Computed values

Calculations on InGaSb2 (space group P3m1) with MACE-MPA-0 (machine-learned potential) yield a volume of 32.9 Å³ per atom. Calculations on Ga2 N1 P1 (space group P3m1) (-3% biaxial strain parallel to (0001)) with DFT-PBEsol yield a volume of 14.8 Å³ per atom. In the lab, Bi2 Ca1 (Cmcm) shows a volume of 30.82 Å³/atom (diffraction). Calculations on Bi2 Ca1 (space group Cmcm) with DFT-PBEsol yield a volume of 29.8 Å³ per atom. With DFT-PBEsol, we obtain for C2 Ge1 Si3 (space group P3m1) a volume of 13.0 Å³ per atom. With DFT-PBE, we obtain for Ni2AgCu3 (space group Pm) a volume of 12.7 Å³ per atom. Calculations on Al1 Co4 O8 Si1 (space group F$\bar{4}$3m) (ε_[111] = -1.2%, uniaxial) with PET-OMat-S (machine-learned potential) yield a volume of 9.9 Å³ per atom. Measurements on unstrained CuCl (F-43m) find a volume of 19.90 Å³/atom (diffraction). With DFT-PBE, we obtain for zinc-blende copper(I) chloride (ε_[110] = +3%, uniaxial) a volume of 20.1 Å³ per atom. When LaCo5 (P6/mmm) is measured, the volume is 14.96 Å³/atom (diffraction). Calculations on CaCu5-type LaCo$_5$ (space group P6/mmm) with CHGNet 0.3.0 (machine-learned potential) yield a volume of 14.5 Å³ per atom. In experiments on InN (P63mc), the volume is 15.39 Å³/atom (diffraction). With SevenNet-l3i5 (machine-learned potential), we obtain for rock-salt InN (space group Fm-3m) a volume of 13.1 Å³ per atom. Calculations on SrHfO$_3$ (strontium hafnate) (space group P4/mbm) (-3% biaxial strain parallel to (110)) with PET-OMAD-S (machine-learned potential) yield a volume of 12.9 Å³ per atom. Calculations on antiperovskite Sr$_3$SnO (ε_[110] = -2%, uniaxial) with DFT-PBE yield a volume of 27.4 Å³ per atom. With DFT-PBE, we obtain for PdCo2NiO4 (space group P2/m) (-0.75% biaxial strain in the (100) plane) a volume of 10.1 Å³ per atom. Experiment gives ZnV2O6 (C2) a volume of 11.07 Å³/atom (diffraction). With SevenNet-0 (machine-learned potential), we obtain for ZnV2O6 (space group C2/m) a volume of 13.6 Å³ per atom. With DFT-PBEsol, we obtain for Ga7 Pd3 (space group Im$\bar{3}$m) a volume of 16.7 Å³ per atom. With DFT-PBEsol, we obtain for Mo1 N2 Zr1 (space group P$\bar{6}$m2) a volume of 10.7 Å³ per atom. In the lab, unstrained LaAlO3 (Pm-3m) shows a volume of 11.11 Å³/atom (diffraction). Calculations on cubic lanthanum aluminate (-1% biaxial strain parallel to (001)) with revPBE+D3(BJ) yield a volume of 10.7 Å³ per atom. With PET-OMat-S (machine-learned potential), we obtain for Al1 Ga1 Ti2 (space group Pmm2) (ε_[100] = +3%, uniaxial) a volume of 16.2 Å³ per atom. Calculations on WAl5 (space group P6322) with RPBE yield a volume of 15.8 Å³ per atom. With DFT-PBE, we obtain for Hf1 Se8 Zr3 (space group P$\bar{4}$2m) a volume of 24.1 Å³ per atom. With SevenNet-0 (machine-learned potential), we obtain for Ca3 H3 P1 (space group Pm$\bar{3}$m) a volume of 22.8 Å³ per atom. Calculations on B6 N5 P1 (space group Cm) (-1.5% biaxial strain parallel to (001)) with rev-vdW-DF2 (remark: doubtful: a label or description may not fit the structure that was computed) yield a volume of 10.9 Å³ per atom. With DFT-PBE, we obtain for Al2 C4 Hf3 Nb3 (space group P$\bar{3}$m1) (ε_[0001] = +0.75%, uniaxial) a volume of 14.5 Å³ per atom. With DFT-PBE, we obtain for Pb5 S6 Sn5 Te4 (space group Cm) (-2.4% biaxial strain parallel to (100)) a volume of 29.3 Å³ per atom. Calculations on As4 La1 Sr2 Ta1 (space group C2/m) with MACE-MPA-0 (machine-learned potential) yield a volume of 26.7 Å³ per atom.